DFT results

compound  symmetry  case  method  remark  result  experiment
rock-salt MnO  Fm-3m  (001) surface, 4.3 Å film  SevenNet-0 (machine-learned potential)  not the ground state  surface energy 0.5 J m⁻²  -
ordered Na0.5Li0.5YSe2  C2/m  neutral vacant lithium site, relative to the pure elements, supercell of 32 atoms  SevenNet-l3i5+D3(BJ) (machine-learned potential)  -  energy of formation 2.4 eV  -
cubic RbBH4  F-43m  (001) face, 17.4 Å thick film  PBE+D3  -  CBM depth below vacuum 0.9 eV  -
GaInScN3  P3m1  -  PBEsol  -  lowest zone-center optical phonon frequency (negative if imaginary) 110.2 1/cm; one-third of the trace of the high-frequency dielectric tensor 9.442; directionally averaged long-wavelength refractive index 3.073  -
GeSb2Se2Te2  R3m  sheet, 2 layers  LDA  doubtful  vacuum work function 4.7 eV  -
ordered Zn0.25Cd0.75Te0.25Se0.75  R3m  -  LDA  -  theoretical energy band gap 0.5 eV  -
L12 Ni3Fe  Pm-3m  (111) surface, 4.1 Å film  PBE  -  mean nearest-neighbor separation 2.420 Å; slab thickness between the outermost nuclei 1.982 Å; shortest interatomic distance d_min 2.420 Å  -
HfZrO4  C2/m  neutral Zr vacancy, 36-atom cell  LAK  -  theoretical largest gap near EF 3.508 eV; theoretical energy gap between occupied and unoccupied states 0.130 eV  -
CuCoSi2  -  (010) slab, ~12 Å thick, indexed on the ordered crystal's axes  r2SCAN  -  DOS within ~0.2 eV of EF 0.467 states/eV per atom  -
CoTa2O6  P42/mnm  (001) surface, 18.0 Å film  HSE06  -  CBM depth below vacuum 3.6 eV  -
1T-NiTe2  -  (10-10) face, 13.3 Å thick film  PBE  -  vacuum work function 4.7 eV  NiTe2 (P-3m1): work function 4.5 eV (single crystal, (0001) face, 300 K, low-energy cutoff in two-photon photoemission)
ZrAsPS6  Pm  -  PBE  -  static relative permittivity 11  -
alpha-MoO3  Pnma  -  rev-vdW-DF2  -  direction-averaged hole mass mh (harmonic mean) 1.665 m_e  -
thiospinel Ti2CuS4  Fd-3m  -  AM05  -  atomic volume 17 A^3/atom  volume 17.89 Å³/atom (293 K, diffraction)
δ3-MoN  -  neutral helium at an interstitial site, 32 atoms per supercell  r2SCAN  -  largest atomic shift in the host crystal 0.131 Å  -
ordered HgSe0.5Te0.5  R3m  (11-20) face, 4.5 Å thick film  PBEsol  -  mean nearest-neighbor separation 2.633 Å; slab thickness between the outermost nuclei 2.951 Å; shortest interatomic distance d_min 2.584 Å  -
ordered In0.75Ga0.25S  Pm  -  PBE+D3(BJ)  -  E_form -0.6 eV/atom  -
osbornite (TiN)  -  (110) face, 4.5 Å thick film  vdW-DF  doubtful: it includes the strain energy of another functional's geometry  surface energy 2.8 J m⁻²  -
NbTiO4  I-4m2  -  HSEsol  -  largest local magnetic moment (spin contribution) 0.427 μ_B  -
GeSb2SeTe3  R3m  nanosheet, thickness of 2 layers  HSE06  -  theoretical direct gap Eg,dir 0.154 eV  -
GeSc2Te4  I-4m2  (100) face, 8.9 Å thick film  PET-OMat-S (machine-learned potential)  -  surface energy 0.2 J m⁻²  -
modified-fluorite RuO2  -  (110) face, 5.1 Å thick film  PBE  -  DOS within ~0.2 eV of EF 0.614 states/eV per atom  -
Mg2RbAsSe  I-4m2  neutral vacant arsenic site, biaxially strained by -1% in the (001) plane (ordered-cell indices), supercell of 25 atoms  HSE06  -  theoretical largest gap near EF 0.415 eV; theoretical energy gap between occupied and unoccupied states 0.090 eV; total magnetic moment per cell 1 μ_B; largest local magnetic moment (spin contribution) 0.051 μ_B  -
4H-SiC  P63mc  (10-10) surface, 8.0 Å film, hydrogen-capped  PBE+D3  doubtful: it includes the strain energy of another functional's geometry  surface energy γ relative to the bulk crystal and gas-phase H2 0.050 J m⁻²  -